Computed values

Crystal; Space group; System; experiment; Method; Remark; Result
RhNb3S6; P6322; -; -; r2SCAN meta-GGA; -; V/N 17.5 A^3/atom
GdRh2Si; R-3m; -; -; r2SCAN meta-GGA; -; "modulus of rigidity 72.9 GPa; Young's modulus of elasticity 190 GPa"
CsKGe2I6; R3; -; -; r2SCAN+rVV10; -; formation enthalpy -0.87 eV per atom
Fe3Sn2F13; P-1; -; -; DFT (PBE); -; total magnetic moment per atom 0.00 μ_B/atom
NaMg2PS; P3m1; -; -; G0W0 with the Wannier-Mott model (from r2SCAN); with the Wannier-Mott model standing in for that equation; calculated Eg^opt (G0W0+BSE) 2.72 eV
BaIrSbF; P4/mmm; -; -; r2SCAN meta-GGA; -; r2SCAN (∂p/∂T)_V at 300 K 2.55 MPa/K
cubic barium stannate; Pm-3m; -; -; an optimally tuned hybrid (PBE-based); -; "optimally tuned αSR 24.7 %; WF spread Ω for the orbital used to tune the hybrid 1.47 Å²"
Ba2Rh3In; R-3m; -; -; r2SCAN meta-GGA; -; V/N 22.0 A^3/atom
KCdBi; P4/nmm; -; -; DFT (PBE); -; total magnetic moment per atom 0.00 μ_B/atom
HgIBr; P21; -; -; r2SCAN+rVV10; -; total magnetic moment per atom 0.00 μ_B/atom
Y3ScO6; R-3; -; -; r2SCANh; -; V/N 14.0 A^3/atom
LiFeF4; P-421m; -; -; PBE+U; -; formation enthalpy -2.83 eV per atom
NaBiCu2O4; P4/nmm; -; -; a study of an altermagnet's splitting in HSE06 (with r2SCAN's k-mesh correction); -; average altermagnetic splitting ⟨ΔE⟩ from HSE06 0.064 eV
RbVI3; P63/mmc; -; RbVI3 (P63cm): volume = 37.76 Å³/atom (diffraction); r2SCAN+rVV10; -; V/N 36.9 A^3/atom
SrEuAs2; P-62m; -; -; r2SCAN+rVV10; the magnetic order is undecided; total magnetic moment per atom 1.71 μ_B/atom
AcCuSn; P42mc; -; -; r2SCAN meta-GGA; -; total magnetic moment per atom 0.00 μ_B/atom
PbV3O6(PO4); Pna21; -; -; r2SCAN+U; -; formation enthalpy -2.33 eV per atom
K2MnVO5; Ima2; -; -; r2SCAN+U; -; total magnetic moment per atom 0.00 μ_B/atom
K4MgTe3O12; Im-3m; -; -; r2SCAN meta-GGA; -; "crystallographic density Dx 5.01 g/cm³; decomposition energy (negative if stable) 47 meV per atom; cohesive energy of the solid 3.87 eV per atom"
Ni2CoS4; Imma; -; -; r2SCAN meta-GGA; -; formation enthalpy -0.53 eV per atom
AlSiCN; P3m1; -; -; HSEsol; -; "calculated minimum vertical gap between the valence and conduction bands 4.31 eV; crystallographic density Dx 3.29 g/cm³"
RbPd2Ge2; I4/mmm; -; -; r2SCAN meta-GGA; -; calculated VBM–CBM gap 0.00 eV
Tl2Hg3S4; C2; -; Tl2Hg3S4 (C2/c): volume = 25.07 Å³/atom (293 K, diffraction); r2SCAN+rVV10; -; V/N 26.8 A^3/atom
Mn9O8Cl2; R-3m; -; -; r2SCAN meta-GGA; -; formation enthalpy -1.78 eV per atom
Fe2VAl; I4/mmm; without spin polarization; -; r2SCAN meta-GGA; -; formation enthalpy -0.21 eV per atom
RbCr2NTe2; Pmm2; -; -; r2SCAN+rVV10; -; V/N 22.8 A^3/atom
MoHg2P2S2; P3m1; -; -; r2SCAN+rVV10; -; formation enthalpy -0.40 eV per atom
Li2GaCrO4; P2/c; double counting: following, kelvin: 600; -; PBEsol+DMFT at 600 K; -; "spectral weight on magnetic ions normalised to the total at the poorer edge of the DMFT energy gap, assigned 0 if there is no gap or a broad band sets it 79 %; DMFT average long-lived local moment per Cr atom 2.9 Bohr magnetons"
RbMn2Bi2; I4/mmm; -; -; r2SCAN meta-GGA; -; total magnetic moment per atom 0.00 μ_B/atom
TmRh3Si2; Imma; -; -; r2SCAN meta-GGA; -; formation enthalpy -1.12 eV per atom
NiFe3O5F; P21; -; -; r2SCAN+U; -; calculated VBM–CBM gap 2.44 eV
Be2U2TiN5; C2/m; -; -; r2SCAN meta-GGA; -; "crystallographic density Dx 9.76 g/cm³; decomposition energy (negative if stable) 66 meV per atom; cohesive energy of the solid 6.20 eV per atom; electronic density of states at the Fermi level N(EF) 0.29 per eV per atom"